Computed values

compound & space group & case & method & remark & result & experiment \\
\hline
Zn₆PtO₈(100) surface & #225 & - & DFT-r2SCAN & - & surface energy 1.0 J/m2 & - \\
Ti₃Mo₂Tc₂(105) surface & #139 & - & DFT-r2SCAN & - & work function 4.2 eV & - \\
Rb2MgB2O5 & C2 & - & DFT-HSE06 & - & calculated band gap 5.0 eV & - \\
Nb₃O₄N₂(102) surface & #140 & - & DFT-r2SCAN & perhaps lowered by a distortion & surface energy 0.4 J/m2 & - \\
CaSc₈SiS₁₀ & #2 & - & DFT-r2SCAN & - & energy of formation -2.1 eV/atom & - \\
Sn4TeSe3 & P213 & (201) surface & r2SCAN+rVV10 & - & surface energy 0.4 J/m2 & - \\
ScTiNb₂C₃N(001) surface & #11 & - & RPBE & - & adsorption energy of O by RPBE 1.10 eV & - \\
Zn2GeO4 & R-3 & - & derived from the study of a defect (r2SCAN, against HSE06's band edges), and from the study of self-trapping (r2SCAN, with the carrier's self-interaction removed) & - & cost of replacing a hole by a proton -1.70 eV & - \\
half-Heusler TiNiSb & - & - & DFT-r2SCAN & - & net moment 0.0 μB/atom & - \\
LuRuAl & #63 & - & DFT-r2SCAN & - & volume 18 Å³/atom & - \\
Ti₁₅Sn₄WO₄₀ & #1 & - & r2SCANh & - & net moment 0.0 μB/atom & - \\
LiBaAl₃N₄(100) surface & #88 & - & r2SCAN+rVV10 & - & ionization energy 2.5 eV & - \\
RbCa₂Mo₂O₈(OH)·H₂O & #8 & - & DFT-HSE06 & - & calculated band gap 6.0 eV & - \\
Si₂BP & #122 & - & r2SCAN+rVV10 & - & density 2.69 g/cm³; energy above competing phases 34 meV/atom; cohesive energy 5.08 eV/atom & - \\
TaCrMnSi₆ & #107 & - & DFT-r2SCAN & - & volume 13 Å³/atom & - \\
CaLu2Rh2GeSi2 & Cmcm & - & DFT-r2SCAN & - & energy of formation -1.0 eV/atom & - \\
Cd₂GeSiP₄ & #82 & - & r2SCANh & - & net moment 0.0 μB/atom & - \\
ordered K₀.₅Na₀.₅P(201) surface & #19 & - & DFT-r2SCAN & perhaps lowered by a distortion & surface energy 0.3 J/m2 & - \\
LiFeVO₄ & #63 & - & r2SCAN+U & - & density 3.83 g/cm³; energy above competing phases 12 meV/atom & - \\
Ba₅P₃ & #166 & nonmagnetic calculation & r2SCAN+rVV10 & - & energy of formation -1.0 eV/atom & - \\
LiYH₄ & #112 & - & DFT-r2SCAN & - & volume 11 Å³/atom & - \\
AlGeTe & #166 & - & r2SCAN+rVV10 & - & density 4.47 g/cm³; energy above competing phases -35 meV/atom; cohesive energy 3.77 eV/atom & - \\
Rh₂TiIn & #123 & - & DFT-r2SCAN & the magnetic order is undecided & largest atomic moment 0.33 μB; magnetisation 0.00 T; size of the spin polarisation at Fermi level 0.00 %; lead of parallel spins over the best other order -3 meV per magnetic atom & - \\
Ca3(BO3)As & P63/mmc & - & DFT-r2SCAN & - & volume 17 Å³/atom & - \\
Nd2PmPa3O12 & Fddd & - & DFT-r2SCAN & - & bulk modulus 204 GPa & - \\
TaW₂Pd & #123 & - & DFT-r2SCAN & - & calculated band gap 0.0 eV & - \\
ordered OsSn₀.₅Si₁.₅ & #20 & - & DFT-r2SCAN & - & density 10.23 g/cm³; energy above competing phases 206 meV/atom; cohesive energy 5.75 eV/atom & - \\
Sm₃InS₆ & #58 & - & DFT-r2SCAN & - & energy of formation -2.0 eV/atom & - \\
3R-MoS2 & R3m & - & r2SCAN+D4 & - & bulk modulus 55 GPa & bulk modulus = 49 GPa (3-layer polytype, powder, 300 K, synchrotron X-ray diffraction) \\
AgGaOS & P21/c & - & DFT-HSE06 & - & volume 19 Å³/atom & - \\
ScSb3O6(PO4)2 & R-3m & - & r2SCAN+rVV10 & - & energy of formation -2.2 eV/atom & - \\
HgCd₂ZnO₄ & #156 & - & DFT-r2SCAN & - & density 8.03 g/cm³; energy above competing phases 84 meV/atom; cohesive energy 3.00 eV/atom & - \\